DFT results

| Formula | Symmetry | Case | Functional | Result | expt. |
|---|---|---|---|---|---|
| orthorhombic AlCuCoTa | Pmm2 | - | SOGGA | formation energy -0.04 eV per atom | - |
| CsScS2 | P63/mmc | - | HSE06 hybrid DFT | calculated band gap 2.69 eV | - |
| delafossite PdRhO2 | - | - | vdW-DF-cx | calculated band gap 0.00 eV | band gap 0 eV (metallic, no gap) |
| MoO3 | P6322 | - | r2SCAN meta-GGA | calculated band gap 0.85 eV | MoO3 (α, orthorhombic): band gap 3.0 eV (bulk, approximate value) |
| trigonal Ge4Te7Se | P3m1 | - | r2SCAN meta-GGA | atomic volume 27.0 A^3/atom | - |
| Cr3MnGa2 | P4mm | - | HSE06 hybrid DFT | average DOS within approximately ±0.2 eV of the Fermi level 0.478 states/eV per atom; G_VRH 129.1 GPa; Young's modulus (Voigt–Reuss–Hill average) 323.1 GPa; c11 399.1 GPa; c12 127.9 GPa; c13 150.6 GPa | - |
| AgHg2Cu3 | P-3m1 | - | DFT (PBEsol) | minimum optical phonon frequency ω_min at the Γ point (imaginary modes negative) 55.51 cm-1 | - |
| rhombohedral ScLaS2 | R-3m | - | DFT (PBEsol) | elastic-constant Debye temperature TD 377.4 K | - |
| tetragonal Ge2SSe | I41/amd | at 2 gigapascals | r2SCAN meta-GGA | calculated band gap 0.00 eV | Ge2SSe (alloy, Pnma) at ambient pressure: band gap 1.28 eV (optical absorption) |
| tetragonal GaLuY2N | P4/mmm | - | PET-MAD-S 1.6 (machine-learned potential) | G_VRH 61.88 GPa; Young's modulus (Voigt–Reuss–Hill average) 148.7 GPa; c11 159.8 GPa; c12 38.36 GPa; c13 44.40 GPa; c33 175.0 GPa | - |
| tetragonal PtWTaTi | P4mm | - | vdW-DF2 | product of resistivity and electron mean free path in the ab plane 11.53 10⁻¹⁶ Ω m²; ρ × λ parallel to the c axis 12.60 10⁻¹⁶ Ω m² | - |
| monoclinic V2Ta2CN3 | Pm | - | MACE-MPA-0 (machine-learned potential) | atomic volume 10.1 A^3/atom | - |
| trigonal SnMg2S3 | P-3m1 | - | DFT-LDA | atomic volume 19.1 A^3/atom | - |
| cubic RhW3 | Pm-3m | - | r2SCAN meta-GGA | formation energy 0.18 eV per atom | - |
| hexagonal CdTi3 | P63/mmc | - | PET-OMAD-S (machine-learned potential) | atomic volume 17.2 A^3/atom | - |
| trigonal Bi2ZrHf3P2 | P3m1 | - | r2SCAN meta-GGA | minimum optical phonon frequency ω_min at the Γ point (imaginary modes negative) 68.78 cm-1 | - |